Calculated properties

NiCO3 (R-3c) | r²SCAN+rVV10 | lattice constant a: 4.583 Å | lattice constant c: 14.525 Å [measured: a = 4.598, c = 14.723 Å (calcite type, 299 K, X-ray diffraction)]
orthorhombic cadmium orthosilicate (Fddd) | r²SCAN+D4 | isotropic shear modulus: 46.1 GPa | isotropic Young's modulus: 124 GPa | isotropic Poisson's ratio: 0.345 | elastic constant C11: 204 GPa | elastic constant C12: 73.5 GPa | elastic constant C13: 139 GPa
sylvanite AgAuTe4 | r²SCAN+D4 | isotropic shear modulus: 20.0 GPa | isotropic Young's modulus: 50.3 GPa | isotropic Poisson's ratio: 0.254 | elastic constant C11: 62.7 GPa | elastic constant C12: 25.5 GPa | elastic constant C13: 23.2 GPa
monoclinic copper diphosphide (P2_1/c) | vdW-DF2 (remark: it relaxed far from the starting structure) | lattice constant a: 5.756 Å | lattice constant b: 5.101 Å | lattice constant c: 8.094 Å | cell angle β: 108.39 degrees [measured: a = 5.8, b = 4.806, c = 7.526 Å (X-ray diffraction, on the paper's own axes)]